Calculated properties

Within r²SCAN, corundum-type V2O3 (R-3c) (-0.5% biaxial strain in the (11-20) plane) is found to have a magnetization M of 0.80 μB per atom. Within WC, VWFe (P4/nmm, tetragonal) is found to have a magnetization M of 0.53 μB per atom. FeCoPtPd (Pmmm) was studied in DFT-LDA, where its magnetization M equals 1.35 μB per atom. C14H12CoN2O10 (P-1) was studied in rVV10, where its magnetization M equals 0.08 μB per atom. Within r²SCANh, MnMoS₄Cl (P4/nmm, tetragonal) is found to have a magnetization M of 0.00 μB per atom. SmScSi (I4/mmm, tetragonal) (+2.4% equibiaxial strain in (100), other strain components zero) was studied in GGA-PBEsol, where its magnetization M equals 2.02 μB per atom. Within r²SCAN, Ag2MnGaSe4 (C2) is found to have a magnetization M of 0.50 μB per atom. Within r²SCAN, Ca₂MnBiO₆ (C2/m, monoclinic) (uniaxially strained by -2.4% along [010]) is found to have a magnetization M of 0.32 μB per atom. Within OFR2, Cr2Au3Cu (P4/mmm) (on the lattice of Cr2Co3Cu) is found to have a magnetization M of 0.12 μB per atom. Within HSE, MnSb₂O₆ (P4₂/mnm, tetragonal) (remark: not the ground state) is found to have a magnetization M of 0.56 μB per atom. In experiments on MnSb2O6 (trigonal chiral layered, P321), the saturation moment per atom is 0.5444 μB (powder, in a saturating field, 2.4 K, pulsed-field magnetisation). Within GGA-PBEsol, PrRuSi (P4/nmm, tetragonal) (fixed PrNiSi cell) is found to have a magnetization M of 0.71 μB per atom. BeFe2Si (Fm-3m) was studied in r²SCAN, where its magnetization M equals 0.33 μB per atom.